Computed values

Compound, Space group, System, Functional, Remark, Result, expt.
monoclinic Ga₃AlTeSeS₂, Cm, -, r²SCAN+D3(BJ), doubtful, hole mass (harmonic mean over directions) 0.356 m_e, -
tetragonal Bi₃Ca₄SbSe₈F₄, I4mm, -, r²SCAN+D3(BJ), -, volume 23 Å³ per atom, -
KYO2, P63/mmc, "(11-20) surface, 3.4 Å film", LDA, doubtful: it includes the strain energy of another functional's geometry, surface energy 1.0 J/m², -
triclinic Mo₂TiWSe₇S, P1, far configuration, HSE06+D3(BJ), doubtful: it includes the strain energy of another functional's geometry, interaction energy of the pair (negative for attraction) 0.155 eV, -
rhombohedral CdSrAsI, R3̄m, "two-dimensional structure, 2 layers thick", HSE12, -, electron effective mass 0.11 electron masses, -
tetragonal Pd₃CoLa₂Ge₄, P4mm, "Ca_{La} center (18-fold site), 1/8 substitution", PBEsol, -, substitution energy 0.9 eV, -
trigonal TiZrHfTe₆, P3m1, "neutral V_{Hf} center, relative to the pure elements, supercell of 36 atoms", r²SCAN+SOC, doubtful: it includes the strain energy of another functional's geometry, formation energy 4.6 eV, -
orthorhombic barium trisulfide, Aea2, "(010) facet, slab thickness = 8.6 Å", HSE06, -, calculated band gap 2.6 eV, "BaS3 (P-421m): optical gap = 2.6 eV (give or take 0.1, at room temperature, from a Tauc plot of transmittance, on a polycrystalline film)"
orthorhombic Rh₆VMg₅, Cmmm, "(010) facet, slab thickness = 19.4 Å", vdW-DF-C09, -, calculated band gap 0.0 eV, -
Mg3IrCu2, P-3m1, "(10-10) surface, 7.6 Å film", TM, doubtful: it includes the strain energy of another functional's geometry, surface energy 1.7 J/m², -
YAP (yttrium monoaluminate), -, -, DD-RSH-CAM, -, calculated widest gap near the Fermi level 9.006 eV; calculated gap between filled and empty levels 9.006 eV, -
tetragonal Al₂GaInN₄, P4̄2c, "Mg_{In} center, 1/4 substitution", r²SCAN, -, calculated widest gap near the Fermi level 2.551 eV; calculated gap between filled and empty levels 0.000 eV, -
orthorhombic SnNiCuAg, Ama2, "(100) facet, slab thickness = 8.7 Å", HSE06, -, calculated band gap 0.0 eV, -
triclinic Ga₄In₄Se₇Te, P1, "neutral V_{Ga} center (site 2 of 4), 32-atom supercell", r²SCAN+D3(BJ), -, net spin moment of the cell 0.991 μB; largest spin moment on one atom 0.124 μB, -
trigonal Al₃Pt₂, P3̄m1, "Zn_{Al} center (11-fold site), 1/27 substitution", HSE06, doubtful: it includes the strain energy of another functional's geometry, substitution energy 0.9 eV, -
orthorhombic Pd₆TiHf₂Mg₃, Cmmm, -, optB86b-vdW, doubtful: it includes the strain energy of another functional's geometry, energy of mixing from MgHfPd2 and MgTiPd2 in the P4/mmm structure 3.221 meV/atom, -
ScRh4, I4/m, "(110) surface, 12.9 Å film", SCAN+rVV10, -, work function 4.8 eV, -
tetragonal Zn₄VTi, P4/mmm, "(110) facet, slab thickness = 3.8 Å", PBEsol+SOC, -, surface energy 1.6 J/m², -
tetragonal Nb₂TaC₃, P4/nmm, "(100) facet, slab thickness = 4.7 Å", PBEsol, -, surface energy 3.6 J/m², -
wurtzite InP, P63mc, "Sb substituting for P, 5.56% Sb", LMBJ, -, calculated widest gap near the Fermi level 1.377 eV; calculated gap between filled and empty levels 1.377 eV, "InP (P63mc): band gap = 1.42 eV (nanostructure, 300 K, photoluminescence)"
RbGaBiH, P3m1, -, SG4, -, shear modulus (Hill average) 13.21 GPa; Young's modulus (Hill average) 33.22 GPa; elastic constant C11 58.78 GPa; elastic constant C12 20.78 GPa; elastic constant C13 10.89 GPa, -
tetragonal Ga₄AgAu₃Y₂, P4̄m2, "neutral Au_{Ga} center (site 3 of 3), 30-atom supercell", HSE06, -, density of states within about 0.4 eV of the Fermi level 0.371 states/eV per atom, -
tetragonal Ga₂AuLa₃, P4/mmm, "(110) facet, slab thickness = 7.9 Å", r²SCAN, -, mean distance to the nearest neighbour 3.168 Å; distance between the film's outermost nuclei 5.525 Å; shortest distance between two atoms 3.058 Å, -
tetragonal Ni₂PdPtFe₂, P4/mmm, -, PBEsol, -, volume 12 Å³ per atom, -